Simulation summary

- tetragonal BaTiO3 (space group P4mm), -1% biaxial strain in the (001) plane: GW (G0W0@LDA) theoretical minimum direct band gap 3.982 eV; vs experiment: unstrained BaTiO3 (tetragonal, P4mm): smallest direct gap 3.13 eV (single crystal, 298 K, from k^2 extrapolation, optical absorption edge)
- PtSe₄Ta (space group C2/c): PBE+D3(BJ) shortest Se–neighbor distance in the first coordination shell 2.494 Å, longest Se bond length in the first coordination shell 2.659 Å
- GeSi (space group Cm): PET-OMAD-S (machine-learned potential) V/N 21.2 Å^3/atom
- LaMn2Si2 (space group I4/mmm): DFT-PBEsol V/N 16.5 Å^3/atom; vs experiment: volume 18.03 Å³/atom (diffraction)
- HgTe₂Zn (space group P4/mmm): DFT-PBE ΔHf -0.07 eV/atom
- MgZn3O4 (space group P3m1), +1% biaxial strain in the (0001) plane: rigid-ion Morse (force field) V/N 11.8 Å^3/atom
- GeNi₃PdSi₃ (space group Pm): PET-OMat-S (machine-learned potential) (remark: without LO-TO splitting) top zone-centre optical mode 381 cm⁻¹
- CdSe₃Zn₂ (space group Cc): DFT-PBE ΔHf -0.67 eV/atom
- cubic aluminum arsenide, -1% equibiaxial strain in (001): GFN1-xTB (tight binding) lowest Γ-point phonon frequency excluding acoustic modes (imaginary reported as negative) 342.2 cm⁻¹
- Al₃AsP₂ (space group Imm2): DFT-PBEsol (remark: doubtful) conduction-band effective mass 0.31 mₑ
- NaSnN (space group P63mc), -1% uniaxial strain along [0001]: DFT-PBEsol static εr 13.5
- PtS₄Ti (space group P2/m): PBE+D3(BJ) theoretical VBM–CBM gap 0.26 eV
- O₈SnTi₃ (space group P3m1): GFN1-xTB (tight binding) V/N 22.5 Å^3/atom
- scandium tantalate (space group Cmmm), -1% equibiaxial strain in (100): DFT-PBEsol V/N 11.6 Å^3/atom
- hP12-WB2 (space group P63/mmc): DFT (r2SCAN) unit cell dimension a 3.013 Å, lattice parameter c 13.98 Å, density 12.42 g/cm^3, mean nearest-neighbor separation 1.937 Å; vs experiment: a = 2.985, c = 13.878 Å (W2B5 type, arc-melted, X-ray powder diffraction); WB2 (hexagonal): density 12.75 g/cm³
- rocksalt lutetium monoselenide: DFT-PBEsol ΔHf -1.62 eV/atom
- Ca₂LaNaO₁₂Ti₄ (space group P4̄2m), +1.6% equibiaxial strain in (100): DFT-PBE conduction-band effective mass 0.72 mₑ
- HfO₄V (space group I4̄m2): PET-OMat-S (machine-learned potential) V/N 12.8 Å^3/atom
- BiSbSeTe₂, nanosheet, biaxially strained in plane by +2%: rSCAN theoretical VBM–CBM gap 0.74 eV
- hexagonal diamond silicon, +3.6% biaxial (0001) strain at constant perpendicular cell length: SevenNet-0 (machine-learned potential) lowest Γ-point phonon frequency excluding acoustic modes (imaginary reported as negative) 138.2 cm⁻¹
- titanium dioxide (space group Pnma), -3% equibiaxial strain in (001): DFT-PBEsol static εr 12.2; vs experiment: unstrained TiO2 (phase not stated): static permittivity 96 (ceramic)
- FeNiPt₂ (space group P4/mmm), at 4.5 gigapascals: DFT-PBE V/N 13.5 Å^3/atom
- PdPtSi2 (space group P21/m): MACE-MPA-0 (machine-learned potential) G_VRH 65.70 GPa, Young's modulus E in the Hill approximation 173.9 GPa
- C₆Si₅Ta (space group P3m1): DFT (LDA) DOS within ~0.4 eV of EF 0.188 states/eV per atom
- AsGa₂InP₂ (space group Imm2): MACE-MPA-0 (machine-learned potential) V/N 23.6 Å^3/atom
- HfW3C2N2 (space group Pmm2): DFT-PBEsol density 15.31 g/cm^3, mean nearest-neighbor separation 2.136 Å, unit cell dimension a 3.090 Å, lattice parameter b 4.313 Å, lattice parameter c 6.365 Å, avg. NN distance at the W site (6 neighbors) 2.201 Å
- C₂HfO₂Ta₃ (space group P3m1): MACE-MPA-0 (machine-learned potential) G_VRH 69.97 GPa, Young's modulus E in the Hill approximation 189.8 GPa, elastic stiffness constant C11 370.0 GPa, elastic stiffness constant C12 177.8 GPa, elastic stiffness constant C13 155.4 GPa, elastic stiffness constant C33 288.6 GPa
- Na₂NbO₆Ta (space group P4/mmm), -3% uniaxial strain parallel to [100]: PET-OMat-S (machine-learned potential) V/N 12.5 Å^3/atom
- Cd₂MgS₅Zn₂ (space group R3m), at 4 gigapascals: HSE06+D3(BJ)-ATM theoretical minimum direct band gap 2.770 eV
- GeO₈SiSn₂ (space group P2/m), -3% equibiaxial strain in (001): MACE-MPA-0 (machine-learned potential) strain energy per atom 19.21 meV atom⁻¹, average in-plane stress (σxx + σyy)/2 (tensile > 0) -9.628 GPa
- YGa2N3 (space group P-3m1): PET-MAD-S 1.6+D3(BJ) (machine-learned potential) (remark: without LO-TO splitting) top zone-centre optical mode 673 cm⁻¹
- HfO₈Si₂Sn (space group P3m1): DFT-PBEsol V/N 22.1 Å^3/atom